Task: estimate the PET-OMat-S (machine-learned potential) result for the (001) surface plane of Mo (15.8 Å thin film).
Answer: γ_surf 3.16 J/m2
When Mo (bcc, Im-3m) is measured, the mean surface energy is 2.2 J/m².

Task: estimate the PBEsol result for Si substituting for C in CrMoCN [P-6m2] (1 in 8).
Answer: unit cell dimension a 2.798 Å, unit-cell edge length c 10.94 Å, average distance from the dopant site to its 6 nearest neighbors 2.262 Å and ΔV/V (per-atom volumes) 3.214 %

Task: estimate the PBE+D3(BJ) result for ordered Sb2Se1.5Te1.5 [C2/m, #12].
Answer: volume 28.9 Å3/atom

Task: estimate the PBE+rVV10L result for the (001) surface plane of low cristobalite (SiO2) (7.0 Å thin film).
Answer: ionization potential (IP) 8.08 eV
Experimentally, SiO2 (amorphous) has an ionisation energy of 9.4 eV.

Task: estimate the PBEsol+D3(BJ) result for a 2D slab of Bi1 O1 S2 Sb1 (remark: doubtful).
Answer: ionization potential (IP) 4.94 eV

Q: What does PBEsol give for O substituting for N (next to 2 In and 4 Sc) in YSc2InN4 [P4/mmm] (1 in 16)?
A: The unit cell dimension a is 4.623 Å, the unit-cell edge length c is 4.642 Å, the average distance from the dopant site to its 6 nearest neighbors is 2.370 Å and the ΔV/V (per-atom volumes) is -0.124 %.

Q: What does AM05 give for substitutional Y on the Mg site (Y(Mg)) in ordered Mg0.5Zn0.5O [Pmc21, #26] (on 1 of 8 sublattice sites)?
A: The calculated width of the largest electronic gap close to EF is 2.071 eV and the calculated electronic gap between occupied and empty levels is 0.000 eV.
In experiments on Mg0.5Zn0.5O (alloy), the band gap is 4.5 eV (film, metastable solid solution).

Q: What does PBEsol give for a neutral Ga vacancy (V(Ga)) (site 2 of 3) in Ga3 O6 Sc1 [Cm, #8] (30-atom supercell)?
A: The total spin magnetic moment of the cell is 2.999 Bohr magnetons and the highest spin moment of any atom is 0.528 Bohr magnetons.

Task: estimate the r2SCAN result for substitutional La on the Sr site (La(Sr)) in alpha-ThSi2-type SrSi2 (on 1 of 10 sublattice sites).
Answer: unit cell dimension a 4.450 Å, unit-cell edge length c 13.76 Å, average distance from the dopant site to its 12 nearest neighbors 3.278 Å and ΔV/V (per-atom volumes) -0.364 %

Task: estimate the rev-vdW-DF2 result for a sheet of WMoO4Br4 [Pm] (1 layer).
Answer: calculated minimum direct band gap 1.053 eV

Q: What does PET-MAD-S 1.6 (machine-learned potential) give for the (001) surface plane of Cu2 Rh1 [I4/mmm, #139] (10.9 Å thin film)?
A: The γ_surf is 1.82 J/m2.

Task: estimate the PBEsol+D3 result for a neutral Ga vacancy (V(Ga)) (site 8 of 8) in ordered GaSe0.5S0.5 [P3m1, #156] (48-atom supercell, referenced to the pure elements) (remark: doubtful: it includes the strain energy of another functional's geometry).
Answer: E_form 3.21 eV

Q: What does PET-OMAD-S (machine-learned potential) give for neutral S on the Se site (S(Se)) (site 1 of 2) in Ge4 S1 Se2 Te1 [Pm, #6] (32-atom supercell, referenced to the pure elements) (remark: doubtful: it includes the strain energy of another functional's geometry)?
A: The E_form is -0.05 eV.

Task: estimate the rev-vdW-DF2 result for a 2D slab of Td-WSe2 (layer number N = 1) (remark: doubtful: it includes the strain energy of another functional's geometry).
Answer: formation enthalpy -0.38 eV per atom

Task: estimate the PBE result for Co1 Si1 Ti1 [Pnma, #62].
Answer: formation enthalpy -0.81 eV per atom

Q: What does vdW-DF-cx give for CdCl2 [R-3m]?
A: The volume is 24.7 Å3/atom.
Experiment gives CdCl2 (R-3m) a volume of 24.94 Å³/atom (diffraction).